compound, space group, system, functional, volume [Å³ per atom], lab value
LaOsCl, "P-3m1, #164", -, r2SCAN+rVV10, 26.9, -
NbAs, I41md, -, r²SCAN, 17.6, volume 17.39 Å³/atom (diffraction)
ErYSeO6, "P312, #149", -, r2SCAN+rVV10, 12.6, -
ZrTi3N4, Pm-3m, -, r²SCAN, 10.2, -
NaSr2Al5P, "Imm2, #44", without spin polarization, r²SCAN, 23.7, -
Ti2SiO6, "P4_2/mnm, #136", -, r2SCAN+U, 9.5, -
Ba3Cd2Sc2P2O5, "I4/mmm, #139", -, r²SCAN, 18.3, -
NaAlGe3O8, "R-3m, #166", -, HSE, 10.5, -
Ag2NbO3, "R-3, #148", -, r2SCAN+rVV10, 14.4, -
TbInSiO5, "P2_1/c, #14", -, r²SCAN, 12.3, -
SrO2, "Cmmm, #65", -, r²SCAN, 15.2, SrO2 (I4/mmm): volume 13.76 Å³/atom (diffraction)
Cs3MgInSn3, "Pm, #6", -, r²SCAN, 46.7, -